Within r2SCAN+rVV10, C₆H₈N₂O₃ (space group C2/c) is found to have a volume of 9 Å³ per atom. As measured, it has a volume of 9.15 Å³/atom (120 K, diffraction).
Within SevenNet-0 (machine-learned potential), Ba₂LuO₆W (space group P4/mmm) (ordered, space group P4/mmm, 33% unlike pairs) is found to have a volume of 15 Å³ per atom.
cubic TiS2 (space group Fd-3m) was studied in DFT-r2SCAN, where its volume equals 20 Å³ per atom. As measured, TiS2 (C2/m) has a volume of 39.12 Å³/atom (diffraction).
Föppl-structure lithium peroxide (ε_biax = -4.5% in the (101̄0) plane) was studied in PET-MAD-S 1.6 (machine-learned potential), where its volume equals 7 Å³ per atom. In the lab, unstrained LiO (P63/mmc) shows a volume of 8.47 Å³/atom (diffraction).
Within DFT-r2SCAN, Au₅SrZn (space group I4̄m2) (at a pressure of 10 GPa) is found to have a volume of 18 Å³ per atom.
Within PET-OMat-S (machine-learned potential), CdGaInO₄ (space group R3m) is found to have a volume of 13 Å³ per atom.
Within PET-OMat-S (machine-learned potential), ordered Sr₀.₅Ca₀.₅AuPb (space group P3̄m1) is found to have a volume of 27 Å³ per atom.
Within DFT-PBEsol, BaAuZn2Ga (space group I4mm) is found to have a volume of 22 Å³ per atom.
Ti4Ir2Si3Ge (space group Imma) was studied in PET-OMat-S (machine-learned potential), where its volume equals 15 Å³ per atom.
C₄Si (space group R3m) (-1.2% [0001] uniaxial strain) was studied in PET-MAD-S 1.6+D3(BJ) (machine-learned potential), where its volume equals 7 Å³ per atom.
Within rSCAN, AgHRaS (space group P4/nmm) is found to have a volume of 22 Å³ per atom.
Ag₅Zn₄ (space group I4/mmm) was studied in DFT-PBEsol, where its volume equals 15 Å³ per atom.